{"formula": "Tl2PdF3Br", "sg": "Amm2", "xc": "DFT-PBEsol", "remark": "doubtful", "static k value": 17.0}
{"formula": "MgCd₂ZnS₄", "sg": "P4̄2m, no. 111", "xc": "DFT-PBEsol", "static k value": 8.7}
{"formula": "KBa₂O₆Cl", "sg": "R3̄m, no. 166", "xc": "DFT-PBEsol", "static k value": 14.2}
{"formula": "TiSiC₂", "sg": "P6₃mc, no. 186", "xc": "DFT-PBEsol", "remark": "doubtful", "static k value": 24.4}
{"formula": "KAlO₂", "sg": "Pbca, no. 61", "case": "+0.8% (001) biaxial strain", "xc": "DFT-r2SCAN", "static k value": 7.8}
{"formula": "LaHfSbO₆", "sg": "P312, no. 149", "xc": "DFT-PBEsol", "static k value": 17.1}
{"formula": "H-type La2Si2O7", "sg": "P-1", "case": "+1.6% uniaxial strain along [010]", "xc": "DFT-PBEsol", "static k value": 15.4}
{"formula": "Li3N", "sg": "P6/mmm", "case": "-2.4% biaxial strain in the (0001) plane", "xc": "DFT-PBEsol", "static k value": 10.5, "experiment": "unstrained Li3N (P6/mmm): static permittivity = 10.5 (in the basal plane, infrared reflectivity)"}